Simulation summary

At the HSE06 hybrid DFT level, As<sub>2</sub>Ga<sub>5</sub>N<sub>2</sub>P [Imm2, orthorhombic] (remark: doubtful: it includes the strain energy of another functional's geometry) shows an E<sub>f</sub> of -0.29 eV/atom.
At the DFT (PBEsol) level, CrF<sub>6</sub>Hf [I4/mmm, tetragonal] (collinear AFM, moments changing sign from one (001) plane to the next) shows a maximum site-projected spin moment of 3.691 μB and an energy relative to the FM-initialized state of -1.45 meV per Cr atom.
At the r2SCAN+D3(BJ) level, GaSbSeTe<sub>2</sub> [R3m, rhombohedral] shows a lattice parameter along the a axis of 4.057 Å, a unit-cell edge length c of 29.58 Å, a mass density of 6.211 g/cm3 and a mean nearest-neighbour distance of 2.834 Å.
At the DFT (PBEsol) level, bismuth sulfide (Bi<sub>2</sub>S<sub>3</sub>) [P31c, trigonal] (biaxial ε<sub>∥</sub> = +0.8%, (0001) plane) shows an atomic volume of 25.1 A^3/atom. In the lab, unstrained Bi2S3 (Pnma) shows a volume of 25.36 Å³/atom (diffraction).
At the HSE06 hybrid DFT level, SeTeZn<sub>2</sub> [R3m, rhombohedral] (ordered R3m structure with 12% unlike-atom pairs) shows a mass density of 5.391 g/cm3, a mean nearest-neighbour distance of 2.535 Å, a lattice parameter along the a axis of 4.190 Å and a unit-cell edge length c of 82.01 Å.
According to DFT (PBEsol), AsPS<sub>6</sub>Sn [R3, rhombohedral] has an E<sub>f</sub> of -0.11 eV/atom.
According to DFT (PBEsol), Ti3Au3Zn3Al2Ga [P-1] (P-1 order with 44% unlike pairs) has an E<sub>f</sub> of -0.41 eV/atom.
At the HSE06 hybrid DFT level, BaO<sub>5</sub>SrY<sub>2</sub> [P-1, triclinic] (ordered P-1 structure with 100% unlike-atom pairs) shows a mass density of 5.373 g/cm3, a mean nearest-neighbour distance of 2.314 Å, a lattice parameter along the a axis of 6.456 Å, a cell length b of 6.510 Å and a unit-cell edge length c of 8.182 Å.
According to r2SCAN+D3(BJ), Ga<sub>7</sub>InS<sub>3</sub>Se<sub>5</sub> [P3m1, trigonal] (biaxial ε<sub>∥</sub> = -1.5%, (0001) plane) has an atomic volume of 23.4 A^3/atom.
At the SevenNet-l3i5 (machine-learned potential) level, ReRu3Co2 [Amm2] (remark: without LO-TO splitting) shows a highest optical phonon frequency at Γ of 276 cm-1.
According to HSE06 hybrid DFT, AsNiV [Pnma, orthorhombic] has a DOS within ~0.4 eV of E<sub>F</sub> of 0.391 states/eV per atom.
According to HSE06 hybrid DFT, KV2S2O [P4/mmm] (-0.8% biaxial strain in the (001) plane) has a net spin moment of 0.00 μB per atom.
According to DFT (PBEsol), Fe3CoAl4 [P4/mmm] (at 8 GPa) has a lattice parameter along the a axis of 2.802 Å, a unit-cell edge length c of 11.22 Å, a mass density of 6.303 g/cm3, a mean nearest-neighbour distance of 2.427 Å, a shortest Co nearest-neighbour distance of 2.428 Å and a longest Co bond length in the first coordination shell of 2.428 Å.
According to PET-OMat-S (machine-learned potential), full-Heusler Co<sub>2</sub>GaZr has a polycrystalline longitudinal elastic wave velocity v<sub>l</sub> of 5.438 km s⁻¹, a transverse wave speed c<sub>T</sub> in a polycrystalline solid of 2.877 km s⁻¹ and a Debye temperature from elastic wave velocities of 398.0 K.
According to r2SCAN meta-GGA, MnPt2Ni3 [Pmmm] (at 12 GPa) has a DOS within ~0.2 eV of E<sub>F</sub> of 0.791 states/eV per atom, a spin polarisation in the vicinity of the Fermi level of -35.97 % and a maximum site-projected spin moment of 3.532 μB.
According to r2SCAN+rVV10, F<sub>2</sub>Ir<sub>2</sub>SeTe [P3m1, trigonal] (ordered P3m1 structure with 50% unlike-atom pairs) has a lattice parameter along the a axis of 3.576 Å, a unit-cell edge length c of 9.499 Å, a mass density of 9.929 g/cm3 and a mean nearest-neighbour distance of 2.386 Å.